Computed values

* IrW2Ta6 (R-3, no. 148): DFT-r2SCAN calculated band gap 0.0 eV
* LiNa6Se3Cl (P6_3mc, no. 186): r²SCAN+rVV10 magnetic moment 0.0 μB per atom
* MgWTcO6 (P-421m): r²SCAN+U formation energy -2.3 eV per atom
* MnO2 (Fd-3m): B3LYP calculated least direct gap 3.81 eV, density 4.35 g/cm³; vs measured: MnO2 (P42/mnm): band gap = 0.26 eV (powder); MnO2 (pyrolusite, P42/mnm): density = 5 g/cm³ (specific gravity)
* Li2WSiO6 (R3): DFT-HSE06 calculated band gap 4.6 eV
* rhodium orthovanadate (RhVO4) (P2_1, no. 4): r²SCAN+rVV10 volume 10 Å³ per atom
* Be4Ir3 (R-3, no. 148): DFT-r2SCAN volume 11 Å³ per atom
* perovskite-type Rh3GdB: DFT-r2SCAN volume 15 Å³ per atom; vs measured: volume = 14.64 Å³/atom (diffraction)
* PbAgSF (P4bm, no. 100): r²SCAN+rVV10 density 8.09 g/cm³, energy above competing phases -1 meV/atom, cohesive energy 3.74 eV/atom
* PaLiO3 (R3c, no. 161): DFT-r2SCAN density 7.19 g/cm³, energy above competing phases 11 meV/atom
* RuAsTe (P21/c): DFT-HSE06 calculated least direct gap 1.14 eV
* caesium manganese chloride (CsMnCl3) (R-3m, no. 166): DFT-r2SCAN calculated least direct gap 3.48 eV